First-principles data

crystal, space group, lab value, method, net moment [μB per atom]
Cs1 H1 Mn1 O10 P3, No. 5, -, r²SCAN+U, 0.00
Ag4 Cu1 F5, No. 87, -, DFT (r2SCAN), 0.00
Br1 Co2 H3 O3, No. 12, -, r²SCAN+U, 0.33
Ba3 Co1 O4, No. 15, -, r²SCAN+U, 0.38
CoTi2O5, Cmcm, -, r²SCAN+U, 0.00
Ba2 O6 Ta1 Yb1, No. 225, -, DFT (r2SCAN), 0.10
AlB2-type CrB2, -, -, DFT (r2SCAN), 0.00
MgCoF4, I41md, -, r²SCAN+U, 0.00
Ca2 Cl2 Ni1 O10 Te4, No. 2, -, r²SCAN+U, 0.11
Mn2 S6 Ti1, No. 164, -, r²SCAN+rVV10, 0.67
Sr2Cu3O5, Cmmm, -, DFT (r2SCAN), 0.00
Cl8 Sc5, No. 12, -, r²SCAN+rVV10, 0.00
Cl1 Gd1 H2 O2, No. 11, -, DFT (r2SCAN), 0.00
Ba2 Ca1 O6 Re1, No. 2, -, DFT (r2SCAN), 0.00
Cl3 Np1, No. 176, -, r²SCAN+rVV10, 0.00
Cr2 Cu1 S4, No. 227, net moment = 0.714 μB/atom, DFT (r2SCAN), 0.73